r2SCAN+rVV10 gives Ti₂PbC MAX phase a volume of 15 Å³/atom. DFT-r2SCAN predicts that TlMnF₄ (C2/c) (remark: the magnetic order is undecided) has a magnetic moment of 0.7 μB/atom. DFT-HSE06 predicts that Y₂Bi₄Se₉ (P3̄m1) has a computed least direct gap of 1.01 eV. DFT-r2SCAN gives AgBiCr₂O₈ (I4̄) a volume of 12 Å³/atom. Measurements on it find a volume of 12.94 Å³/atom (diffraction). PET-MAD predicts that ThSiO₄ (I4₁/amd) has a rise of pressure for each kelvin at fixed volume and 300 K by a learned potential of 1.05 MPa/K. DFT-r2SCAN gives NaAsF₆ (Fm3̄m) a computed least direct gap of 6.55 eV. DFT-PBE predicts that MoNiAs (Pnma) has a density of 9.29 g/cm³, an energy above competing phases of 78 meV/atom, a cohesive energy of 4.84 eV/atom and a states at Fermi level of 1.01 per eV per atom. DFT-PBE predicts that TlBiCl₄ (C2/c) has a volume of 35 Å³/atom. spin-polarised G0W0@HSE06 (with PBE+U's spin-orbit coupling added) predicts that CdFeF4 (C2/c) (start: HSE06) has a band gap by G0W0 from HSE06 with spin-orbit coupling of 3.83 eV, a splitting of the conduction edge between the spins by G0W0 from HSE06 with spin-orbit coupling of 0.21 eV and a margin from the conduction edge up to the lowest empty d level by G0W0 from HSE06 with spin-orbit coupling of 2.61 eV. DFT-HSE06 predicts that β-As₂Te₃ has a computed least direct gap of 0.56 eV. Measurements on As2Te3 (C2/m) find a band gap of 1.0 eV (298 K). r2SCAN+rVV10 gives MgNiGe (P4/nmm) a computed band gap of 0.0 eV. DFT-r2SCAN predicts that Ag₂ZnFeO₄ (P2/m) (remark: the magnetic order is undecided) has a largest atomic moment of 3.22 μB, a magnetisation of 0.48 T, a size of the spin polarisation at Fermi level of 100 % and a lead of parallel spins over the best other order of -1 meV per magnetic atom. DFT-HSE06 predicts that (NH₄)₂B₄O₇·2H₂O (Fdd2) has a computed least direct gap of 6.44 eV. r2SCAN+rVV10 predicts that LuAgOTe (P4/nmm) has a formation energy of -2.0 eV/atom. DFT-HSE06 predicts that Cs₂CuInCl₆ (I4/mmm) has a computed band gap of 1.0 eV. DFT-PBE gives SrNdON (P21/c) a volume of 18 Å³/atom.